Calculated properties

## SmIr2Sn2 [I4/mmm]
PBEsol results
heat of formation: -0.4 eV per atom

## Pb<sub>4</sub>SbSe<sub>2</sub>Br [No. 139]
PBEsol results
heat of formation: -0.4 eV per atom

## ZrRuGa [No. 74]
r2SCAN+SOC results
heat of formation: -0.6 eV per atom

## CaPbTi2O6 [Pmm2]
MACE-MPA-0 (machine-learned potential) results
heat of formation: -2.9 eV per atom

## Nb4CN3 [Pm]
MACE-MPA-0 (machine-learned potential) results
heat of formation: -0.7 eV per atom

## BaPtZnGe<sub>2</sub> [No. 119]
PET-OMAD-S (machine-learned potential) results
heat of formation: -0.6 eV per atom

## Zr6AgIn [Pm-3]
HSE06 results
heat of formation: -0.1 eV per atom

## Ba<sub>3</sub>Y<sub>2</sub>S<sub>6</sub> [No. 139]
r2SCAN-L results
heat of formation: -2.3 eV per atom

## MgBeSe<sub>2</sub> [No. 8]
r2SCAN results
heat of formation: -1.1 eV per atom

## calcium metavanadate (CaV<sub>2</sub>O<sub>6</sub>) [No. 12]
PBEsol results
heat of formation: -2.7 eV per atom
lab value: formation enthalpy = -2329 kJ/mol (298 K, Kubaschewski's thermochemical tables)

## CdSnBiSb [No. 24]
r2SCAN results
heat of formation: 0.0 eV per atom

## TaRu2 [Cmmm]
LDA results
heat of formation: -0.2 eV per atom

## Ba<sub>2</sub>Ag<sub>5</sub>BiSe<sub>5</sub>S [No. 8]
LDA results
remark: doubtful: it includes the strain energy of another functional's geometry
heat of formation: -0.7 eV per atom

## Ti<sub>2</sub>Pd<sub>2</sub>Cu<sub>2</sub>InAl [No. 115]
PET-OMat-S (machine-learned potential) results
heat of formation: -0.5 eV per atom

## SrAgIn<sub>2</sub>Ge [No. 107]
optB88-vdW results
remark: doubtful: it includes the strain energy of another functional's geometry
heat of formation: -0.3 eV per atom

## Zn4GeSe5 [I4]
PET-OMAD-S (machine-learned potential) results
heat of formation: -0.4 eV per atom